Simulation summary

PET-OMat-S (machine-learned potential) predicts that the (11-20) facet of Ni2Al5 [R-3m] (5.7 Å film) has a surface energy σ of 1.28 J/m2. PBE predicts that the (001) facet of bcc Fe (7.1 Å film) has a DOS spin polarization near EF of -44.98 % and a maximum local spin moment of 2.913 μ_B. PBE predicts that Ta_V in C15 ZrV2 (6.25% Ta) has a lattice parameter along the a axis of 7.390 angstrom, an average distance from the impurity site to the 6 nearest atoms of 2.698 angstrom and a change in average atomic volume of 1.524 %. LDA predicts that a sheet of Mo2S3Se [C2/m] (2 layers) has an energy of cleavage of 0.30 J/m2. r2SCAN+rVV10 predicts that the (11-20) facet of SnGe3 [R3m] (8.5 Å film, hydrogen-capped) has a theoretical E_gap of 0.90 eV. PBE predicts that Fe6Co4NiPd [I4/mmm] has a D(E) averaged from about 0.4 eV below to about 0.4 eV above EF of 0.846 states/eV per atom, a DOS spin polarization near EF of -59.75 %, a maximum local spin moment of 2.817 μ_B and an enthalpy of mixing ΔH_mix from the P4/mmm end members Fe3Co2Ni and Fe3Co2Pd of 9.312 meV atom⁻¹. PBEsol predicts that Be_Au^× in AuBeSb [Cmc21] (24-atom cell) has a D(E) averaged from about 0.4 eV below to about 0.4 eV above EF of 0.211 states/eV per atom. SCAN predicts that CdHgZr2S6 [R32] has a volume of 22.5 Å3/atom. r2SCAN gives the (101) surface of C16 Zr2Ni [I4/mcm] (10.2 Å film) a D(E) averaged from about 0.2 eV below to about 0.2 eV above EF of 1.073 states/eV per atom. PBE+D3(BJ) predicts that a sheet of 1T-HfS2 [P-3m1] (3 layers) has an ionisation energy of 6.32 eV. HSEsol gives the (110) facet of K4PtNiH4 [P4/mmm] (8.5 Å film) a theoretical Eg (direct) of 1.182 eV. PBE predicts that the (11-20) facet of WC-type NbN (4.4 Å film) has an electron work function of 3.80 eV. As measured, NbN (phase not stated) has a work function of 3.92 eV. PBE gives the (100) facet of LaSi2NbO8 [I-4m2] (10.3 Å film) (remark: doubtful: it includes the strain energy of another functional's geometry) a surface energy σ of 0.32 J/m2. LDA predicts that a slab cut parallel to the (110) plane of GaN (about 8 Å thick, with Al for the outermost Ga) has an ionisation energy of 5.56 eV. LDA predicts that B_Si (site 3 of 4) in SnSi4Ge5 [Cm] (1 in 12) (remark: doubtful) has an energy of substitution of 0.78 eV. r2SCAN gives Sn_Al (site 1 of 3) in GaAl3P4 [Pmn21] (16.7% Sn) a lattice parameter along the a axis of 3.879 angstrom, a b of 15.78 angstrom, a cell length c of 5.519 angstrom, an average distance from the impurity site to the 4 nearest atoms of 2.595 angstrom and a change in average atomic volume of 3.339 %. SevenNet-0 (machine-learned potential) predicts that HfNb3O8 [C222] has a volume of 13.5 Å3/atom. LDA predicts that alpha-SnO [P4/nmm] has a volume of 16.7 Å3/atom. Experiment gives it a volume of 18.13 Å³/atom (296 K, diffraction). r2SCAN+rVV10 gives v_Ta^× in VTaC2 [R-3m] (28-atom cell, from the pure elements) (remark: doubtful: it includes the strain energy of another functional's geometry) a formation energy E_f of 4.26 eV. PBEsol predicts that a neutral Ge vacancy in WMoGeSi3 [P4mm] (24-atom cell) has a D(E) averaged from about 0.4 eV below to about 0.4 eV above EF of 0.366 states/eV per atom. PBE predicts that the (110) surface of In [Im-3m] (7.9 Å film) has an electron work function of 3.94 eV. As measured, In (tetragonal, In type, I4/mmm) has a work function of 4.08 eV. r2SCAN gives Zr_Hf in Hf2Ge [I4/mcm] (6.25% Zr) a D(E) averaged from about 0.4 eV below to about 0.4 eV above EF of 0.374 states/eV per atom. rVV10 predicts that Nb_Zr (site 2 of 2) in HfZr3O8 [Amm2] (1 in 6) has a net spin magnetisation per cell of 0.999 μ_B and a maximum local spin moment of 0.728 μ_B. r2SCAN gives O substituting for N in Hf4CN2 [I4/mmm] (1 in 10) a lattice parameter along the a axis of 4.532 angstrom, a cell length c of 9.245 angstrom, an average distance from the impurity site to the 6 nearest atoms of 2.333 angstrom and a change in average atomic volume of 0.030 %. PBEsol gives a slab cut parallel to the (111) plane of PtFe3 (about 8 Å thick, with Ni for the outermost Pt) a magnetic moment per atom of 2.14 μB/atom. rSCAN gives Fe2TeSe3 [Pm] a theoretical E_gap of 0.43 eV. PET-OMat-S (machine-learned potential) predicts that the (110) facet of zinc-blende CdO (9.1 Å film) has a surface energy σ of 0.72 J/m2. Experimentally, CdO (Fm-3m) has a mean surface energy of 0.5 J/m² (rough surface enthalpy from heat of dissolution of powder, heat of solution calorimetry). LAK predicts that SrPbS2O6 [Pm] (remark: doubtful: it includes the strain energy of another functional's geometry) has a formation energy of -2.02 eV/atom. r2SCAN gives the (001) facet of C54-TiSi2 (10.7 Å film) (remark: doubtful: it includes the strain energy of another functional's geometry) a surface energy σ of 2.01 J/m2. rVV10 predicts that an atomically thin sheet of BN [P-6m2] (3 layers) has an ionisation energy of 5.83 eV. PBEsol predicts that the (100) facet of LiAg3 [I4/mmm] (8.0 Å film) (remark: doubtful: the k-mesh, or the interpolation on it, may be too coarse) has a D(E) averaged from about 0.2 eV below to about 0.2 eV above EF of 0.443 states/eV per atom. MACE-MPA-0 (machine-learned potential) gives the (100) facet of Ni2GeSi [Pmn21] (6.8 Å film) a surface energy σ of 1.59 J/m2.